Simulation summary

r2SCAN+rVV10 run on Ba2CaSb2 (space group Ibam, No. 72) finished: E_f = -1.3 eV/atom
r²SCAN run on CoNi2IrAl4 (space group R-3m, No. 166) finished: E_f = -0.7 eV/atom
r2SCAN+rVV10 run on La6As2PCl3 (space group C2/m, No. 12) finished: E_f = -2.0 eV/atom
r²SCAN run on Sr2HfPt4Ga3 (space group P-4m2) finished: E_f = -0.9 eV/atom
r2SCAN+U run on Cs3NaPu2I9 (space group C2/m, No. 12) finished: E_f = -1.6 eV/atom
r2SCAN+rVV10 run on Ca4Te2SeS (space group P2/m, No. 10) finished: E_f = -2.1 eV/atom
r2SCAN+rVV10 run on In2CrGeSe6 (space group C2/c, No. 15) finished: E_f = -0.5 eV/atom
r2SCAN+rVV10 run on LiCuSn2Cl6 (space group R3, No. 146) finished: E_f = -1.2 eV/atom
r²SCAN run on BaEu2F8 (space group C2/m, No. 12) finished: E_f = -4.1 eV/atom
r2SCAN+U run on Cd2NiTeO6 (space group P21/c, No. 14) finished: E_f = -1.3 eV/atom
r²SCAN run on Pt2Cu5 (space group C2/c, No. 15) finished: E_f = -0.1 eV/atom
r²SCAN run on Ti6GaGe (space group P-6m2, No. 187) finished: E_f = -0.4 eV/atom
r2SCAN+rVV10 run on C28H22Cl2CuN6O2S2 (space group P-1, No. 2) finished: E_f = -0.1 eV/atom
r²SCAN run on BaBi2Nb2O9 (space group Cmc21, No. 36) finished: E_f = -2.5 eV/atom
r²SCAN run on Ti2Fe3Si (space group P63/mmc, No. 194) finished: E_f = -0.5 eV/atom [measured: Ti2Fe3Si (alloy, P63/mmc): formation enthalpy -335.4 kJ/mol (isoperibolic calorimetry)]
r²SCAN run on Pa7Tl (space group Fm-3m, No. 225) finished: E_f = 0.0 eV/atom
r²SCAN run on Ca3Mg2Al7 (space group R-3m) finished: E_f = -0.3 eV/atom
r2SCAN+rVV10 run on Ra2Te3 (space group P-1) finished: E_f = -1.6 eV/atom
r²SCAN run on MgPd5Au6 (space group Immm, No. 71) finished: E_f = -0.3 eV/atom
r²SCAN run on Sr4Au9Al13 (space group P-6m2, No. 187) finished: E_f = -0.6 eV/atom
r²SCAN run on SrRhAgP (space group P4/nmm) finished: E_f = -0.7 eV/atom
r²SCAN run on YAlSn (space group I41md, No. 109) finished: E_f = -0.5 eV/atom
r²SCAN run on Mn3Zn10 (space group Fmm2, No. 42) finished: E_f = 0.0 eV/atom
r²SCAN run on Mg4In2N (space group I41/amd, No. 141) finished: E_f = -0.4 eV/atom
r2SCAN+rVV10 run on C4H9FNO3P (space group P212121, No. 19) finished: E_f = -0.7 eV/atom
r²SCAN run on SiC (space group P42/mnm, No. 136) finished: E_f = -0.2 eV/atom [measured: SiC (phase not stated): formation enthalpy -65.3 kJ/mol, or -0.338 eV/atom (298 K)]
r²SCAN run on Sc2Ti2Sn2O (space group I4/mmm, No. 139) finished: E_f = -1.3 eV/atom
r²SCAN run on Y3MgAl8 (space group P3m1, No. 156) finished: E_f = -0.4 eV/atom
r²SCAN run on BiCd(BF4)F6 (space group P21/c, No. 14) finished: E_f = -2.5 eV/atom
r2SCAN+rVV10 run on C9H20ClO3PV (space group P-1, No. 2) finished: E_f = -0.5 eV/atom
r²SCAN run on Na4CdH6 (space group Cc, No. 9) finished: E_f = -0.2 eV/atom
r2SCAN+rVV10 run on AcSb3S6 (space group P21/m, No. 11) finished: E_f = -0.9 eV/atom